Calculated properties

We ran hybrid DFT (HSE06) on Y2ZnPtO6 [C2/m] and found that its lattice constant a is 9.726 Å, its lattice constant b is 5.405 Å, its lattice constant c is 5.415 Å, its density is 7.476 g/cm³, its mean distance to the nearest neighbour is 2.047 Å and its β of the conventional cell is 123.5 °.

We ran r2SCAN+D3(BJ) on HfSnTe4 [P-3m1] and found that its lattice constant a is 4.041 Å, its lattice constant c is 27.05 Å, its density is 7.012 g/cm³, its mean distance to the nearest neighbour is 2.912 Å, its shortest distance from Sn to its first shell of neighbours is 2.930 Å and its longest distance from Sn to its first shell of neighbours is 2.933 Å.

We ran DFT-PBEsol on Ni2Co3 [No. 123] (+1.5% biaxial strain parallel to (110)) and found that its lattice constant a is 2.430 Å, its lattice constant c is 17.84 Å, its density is 9.278 g/cm³, its mean distance to the nearest neighbour is 2.430 Å, its shortest distance from Co to its first shell of neighbours is 2.430 Å and its longest distance from Co to its first shell of neighbours is 2.507 Å.

In experiments on SnTi3 (Cmcm), a = 5.87, b = 10.37, c = 4.76 Å (93 K, powder X-ray diffraction, on the paper's own axes). In experiments on SnTi3 (P63/mmc) at ambient pressure, the density is 6 g/cm³. When orthorhombic SnTi3 (P = 8 GPa) is calculated with DFT (r2SCAN), the lattice constant a is 5.617 Å, the lattice constant b is 10.30 Å, the lattice constant c is 4.651 Å, the density is 6.477 g/cm³, the mean distance to the nearest neighbour is 2.762 Å and the shortest distance from Sn to its first shell of neighbours is 2.808 Å.

When Mg2Cd3SeSTe3 [C2221] is calculated with DFT (r2SCAN), the lattice constant a is 6.324 Å, the lattice constant b is 31.18 Å, the lattice constant c is 6.324 Å, the density is 4.685 g/cm³ and the mean distance to the nearest neighbour is 2.689 Å.

When Ge3Si [P21/m] (-2% biaxial strain in the (001) plane) is calculated with DFT (r2SCAN), the lattice constant a is 6.395 Å, the lattice constant b is 3.873 Å, the lattice constant c is 6.893 Å, the density is 4.785 g/cm³, the mean distance to the nearest neighbour is 2.386 Å and the shortest distance from Si to its first shell of neighbours is 2.354 Å.

In experiments on YbFCl (PbFCl type (matlockite), P4/nmm) at ambient pressure, a = 3.94, c = 6.825 Å. We ran hybrid DFT (HSE06) on YbFCl [No. 129] (P = 3 GPa) (remark: doubtful: two programs disagree under PBEsol) and found that its lattice constant a is 3.743 Å, its lattice constant c is 6.612 Å, its density is 8.159 g/cm³, its mean distance to the nearest neighbour is 2.463 Å, its shortest distance from F to its first shell of neighbours is 2.266 Å and its longest distance from F to its first shell of neighbours is 2.266 Å.

We ran DFT-PBEsol on ZnRh2Ba2 [No. 166] (+0.8% biaxial strain parallel to (10-10)) and found that its lattice constant a is 4.428 Å, its lattice constant c is 28.49 Å, its density is 5.590 g/cm³, its mean distance to the nearest neighbour is 2.699 Å, its shortest distance from Rh to its first shell of neighbours is 2.580 Å and its longest distance from Rh to its first shell of neighbours is 2.877 Å.

Experimentally, AlZr3N (Cmcm) has a = 3.369, b = 11.498, c = 8.982 Å (single crystal, single-crystal X-ray diffraction, on the paper's own axes). We ran DFT (r2SCAN) on AlZr3N [No. 63] and found that its lattice constant a is 3.372 Å, its lattice constant b is 11.55 Å, its lattice constant c is 8.987 Å, its density is 5.973 g/cm³, its mean distance to the nearest neighbour is 2.395 Å and its shortest distance from N to its first shell of neighbours is 2.264 Å.

We ran DFT (r2SCAN) on MoPd4Ag [Pmmm] and found that its lattice constant a is 2.765 Å, its lattice constant b is 3.998 Å, its lattice constant c is 8.300 Å, its density is 11.39 g/cm³, its mean distance to the nearest neighbour is 2.685 Å and its shortest distance from Mo to its first shell of neighbours is 2.673 Å.

As measured, unstrained Tb2Ba3O5Cl2 (I4/mmm) has a = 4.432, c = 24.765 Å (single crystal, 200 K, single-crystal X-ray diffraction). When Tb2Ba3O5Cl2 [No. 139] (-1.2% biaxial strain parallel to (110)) is calculated with DFT-PBEsol, the lattice constant a is 4.391 Å, the lattice constant c is 24.40 Å, the density is 6.218 g/cm³, the mean distance to the nearest neighbour is 2.463 Å, the shortest distance from Tb to its first shell of neighbours is 2.126 Å and the longest distance from Tb to its first shell of neighbours is 2.214 Å.

In experiments on unstrained BiNbO4 (phase not stated), the density is 7.297 g/cm³ (from XRD lattice parameters). When bismuth orthoniobate [No. 36] (+2% [100] uniaxial strain) is calculated with hybrid DFT (HSE06), the lattice constant a is 3.970 Å, the lattice constant b is 15.03 Å, the lattice constant c is 5.608 Å, the density is 7.261 g/cm³, the mean distance to the nearest neighbour is 2.001 Å and the shortest distance from Bi to its first shell of neighbours is 2.229 Å.